Task: estimate the HSE06@PBE result for the (110) surface of LiAsSe2 (C2/m) (10.8 Å film).
Answer: CBM depth below vacuum 4.45 eV

Q: What does PBEsol give for Pb4TeSSe2(110) (#99) (12.3 Å thin film)?
A: The CBM depth below vacuum is 3.74 eV.

Task: estimate the PBE result for Al2GaScN4(110) (#99) (6.4 Å thin film).
Answer: CBM depth below vacuum 3.27 eV

Task: estimate the PBE result for La4S5O(010) (#8) (6.4 Å thin film).
Answer: CBM depth below vacuum 2.45 eV

Q: What does optB86b-vdW give for a freestanding sheet of ε-GaTe (2L)?
A: The CBM depth below vacuum is 4.05 eV.

Task: estimate the r2SCAN+D3(BJ) result for a freestanding sheet of BiSbSeTe2 (#160) (2L) (remark: doubtful).
Answer: CBM depth below vacuum 4.34 eV

Q: What does PBEsol give for NbYO4(100) (#4) (10.2 Å thin film)?
A: The CBM depth below vacuum is 4.01 eV.

Q: What does PBE+D3(BJ) give for KF(110) (#225) (7.5 Å thin film)?
A: The CBM depth below vacuum is 0.93 eV.

Task: estimate the PBEsol result for Ga3P2As(11-20) (#156) (7.8 Å thin film).
Answer: CBM depth below vacuum 4.18 eV

Q: What does HSE06@PBE give for the (001) surface of SrZrO3 (Pnma) (8.6 Å film)?
A: The CBM depth below vacuum is 1.73 eV.

Q: What does r2SCAN give for the (10-10) surface of wurtzite ZnSe (P63mc) (3.5 Å film)?
A: The CBM depth below vacuum is 3.17 eV.
When ZnSe (cubic, F-43m) is measured, the electron affinity is 4.09 eV.

Q: What does r2SCAN give for wolframite TaInO4(010) (#13) (11.6 Å thin film)?
A: The CBM depth below vacuum is 3.57 eV.

Task: estimate the r2SCAN result for TiHfO4(100) (#51) (3.9 Å thin film).
Answer: CBM depth below vacuum 4.23 eV

Task: estimate the HSE06@PBE result for a freestanding sheet of orthorhombic GeSe (3L).
Answer: CBM depth below vacuum 3.42 eV
Measurements on GeSe (Pnma) find an electron affinity of 4.27 eV (ionisation energy less the band gap).

Q: What does r2SCAN give for rock-salt BaO(001) (#225) (5.5 Å thin film)?
A: The CBM depth below vacuum is 0.81 eV.
Experiment gives BaO (Fm-3m) an electron affinity of 0.57 eV (powder, quoted from Tsou and Hensley).

Task: estimate the PBEsol result for Bi2LaLi(100) (#129) (4.5 Å thin film).
Answer: CBM depth below vacuum 3.86 eV

Q: What does PBEsol give for Cd3SSe2(10-10) (#164) (6.8 Å thin film)?
A: The CBM depth below vacuum is 3.87 eV.

Q: What does r2SCAN+D3(BJ) give for a freestanding sheet of rhombohedral Sb2Se3 (1-layer slab)?
A: The CBM depth below vacuum is 4.79 eV.
In the lab, Sb2Se3 (Pnma) shows an electron affinity of 4.15 eV.

Task: estimate the PBEsol result for Ta2ZnO6(001) (#5) (11.7 Å thin film).
Answer: CBM depth below vacuum 2.17 eV

Task: estimate the PBEsol result for Ca2NBr(11-20) (#166) (3.7 Å thin film).
Answer: CBM depth below vacuum 1.84 eV

Q: What does HSE06@PBE give for α-CsHF2(100) (#140) (6.1 Å thin film)?
A: The CBM depth below vacuum is 0.98 eV.

Q: What does PBE+D3(BJ) give for SnGeO4(010) (#65) (13.1 Å thin film)?
A: The CBM depth below vacuum is 6.55 eV.

Q: What does PBEsol+D3(BJ) give for a sheet of As2Sb2SeTe4S (remark: doubtful)?
A: The CBM depth below vacuum is 4.75 eV.

Task: estimate the PBEsol result for CdKSb(100) (#129) (14.4 Å thin film).
Answer: CBM depth below vacuum 2.85 eV